DFT results

| formula | system | theory | theoretical lowest direct band-gap energy E_dir [eV] | experiment |
|---|---|---|---|---|
| CdI2-type GeI₂ | two-dimensional (2D) nanosheet, 2-layer stack | PBE0@PBE | 3.581 | bulk GeI2 (P-3m1): band gap = 2.59 eV (optical measurement) |